Calculated properties

Compound & Space group & System & Theory & Calculated electronic band gap [eV] & experiment \\
\hline
W$_{3}$MoSe$_{5}$Te$_{3}$ & Pm, #6 & - & GLLB-SC & 1.07 & - \\
W2Mo2S7Se & P3m1 & +2% biaxial strain in the (0001) plane & HSE06@PBE & 0.74 & - \\
ordered Ge$_{0.25}$Si$_{0.75}$ & Pmc2$_{1}$, #26 & +6.75% shear strain between [001] and [100] & GFN1-xTB (tight binding) & 0.16 & - \\
SnSiO4 & Cmmm & - & GW (G0W0 from PBE) & 3.76 & - \\
t-zirconium oxide & - & - & r2SCAN meta-GGA & 4.61 & band gap 5.8 eV (tetragonal) \\
ordered Ge$_{0.5}$Si$_{0.5}$O$_{2}$ & Cmmm, #65 & -1% biaxial strain in the (100) plane & DFT (PBE) & 2.96 & - \\
ordered AlSe$_{0.5}$S$_{0.5}$ & P$\bar{6}$m2, #187 & - & DFT-LDA & 1.15 & - \\
indium aluminum oxide InAlO$_{3}$ & R32, #155 & +2.25% uniaxial strain along [0001] & DFT (PBEsol) & 2.44 & - \\
Ga2NAs & R3m & +0.75% uniaxial strain along [1-100] & DFT (PBEsol) & 0.00 & - \\
diamond (carbon) & - & - & HSE06 hybrid DFT & 5.33 & band gap 5.5 eV (diamond, 300 K) \\
gallium aluminum nitride Ga$_{2}$AlN$_{3}$ & I$\bar{4}$m2, #119 & - & DFT (PBEsol) & 2.41 & Ga2AlN3 (alloy, P63mc): band gap 4.09 eV (film, photoluminescence peak) \\
CaSnO$_{2}$S & P4/mmm, #123 & at 3 GPa & DFT (PBEsol) & 0.00 & - \\